{"compound": "hcp silver", "method": "PBE+D3(BJ)", "mean atomic volume [Å³/atom]": 17.0, "experimental value": "volume 17.81 Å³/atom (diffraction)"}
{"compound": "tetragonal Zr2SrBaO6", "space_group": "P4/mmm", "system": "under 12 GPa pressure", "method": "LDA", "mean atomic volume [Å³/atom]": 13.3}
{"compound": "monoclinic TaTi7SiC3", "space_group": "Cm", "method": "PET-OMAD-S (machine-learned potential)", "mean atomic volume [Å³/atom]": 14.4}
{"compound": "WC-type zirconium monotelluride", "system": "+0.75% (0001) biaxial strain", "method": "PBE", "mean atomic volume [Å³/atom]": 24.3, "experimental value": "unstrained ZrTe (P-6m2): volume 23.63 Å³/atom (diffraction)"}